Computed values

We ran SevenNet-l3i5 (machine-learned potential) on the strontium titanium tin oxide Sr₂TiSnO₆ [Fm3̄m, no. 225] (under biaxial strain of -1% in the (001) plane) and found that its mean atomic volume is 12.9 A^3/atom.
We ran SevenNet-l3i5 (machine-learned potential) on Heusler VFe₂Al (under biaxial strain of -2% in the (110) plane) and found that its mean atomic volume is 11.4 A^3/atom.
We ran DFT (PBE) on the thallium vanadium selenide Tl₃VSe₄ [I4̄3m, no. 217] and found that its lattice constant a is 7.906 Å, its mass density is 6.587 g cm⁻³ and its average distance from each atom to its closest neighbor is 2.646 Å.
We ran DFT (PBEsol) on intermetallic TiCoAgAl [P4mm, no. 99] (remark: doubtful) and found that its ⟨vF⟩ is 2.487 10⁵ m/s.
When In₄SiO₈ [C2/m, no. 12] (P = 4.5 GPa) is calculated with WC, the calculated minimum direct band gap is 1.467 eV.
When ZrTi2VSi4 [Pmm2] (at 4 GPa) is calculated with DFT (PBE), the density of states N(E) averaged over approximately EF ± 0.2 eV is 0.563 states/eV per atom.
We ran MACE-MPA-0 (machine-learned potential) on an atomically thin sheet of tungsten sulfide WS₂ (biaxial strain ε∥ = +0.75%) (remark: without LO-TO splitting) and found that its highest optical phonon frequency at Γ is 417 cm⁻¹.
When the zirconium titanium oxide ZrTiO₄ [Pmn2₁, no. 31] (under biaxial strain of -1.5% in the (001) plane) is calculated with DFT (PBE) (remark: doubtful), the effective mass of electrons is 1.56 mₑ.
When tetrataenite (NiFe) (under biaxial strain of -0.75% in the (001) plane) is calculated with EAM (force field), the mean atomic volume is 11.3 A^3/atom. Measurements on unstrained NiFe (P4/mmm) find a volume of 11.49 Å³/atom (diffraction).
We ran DFT (PBEsol) on cubic PbHfO₃ and found that its mean atomic volume is 14.0 A^3/atom. Experimentally, PbHfO3 (Pbam) has a volume of 14.10 Å³/atom (100 K, diffraction).
When Nb₂PAs [P6̄m2, no. 187] is calculated with DFT (PBE), the formation energy is -0.81 eV atom⁻¹.
We ran PET-OMat-S (machine-learned potential) on the manganese zinc nitride Mn₃ZnN [Pm3̄m, no. 221] (under biaxial strain of -3% in the (001) plane, other dimensions fixed) and found that its strain energy is 25.14 meV per atom and its direction-averaged in-plane stress σip (positive for tension) is -13.91 GPa.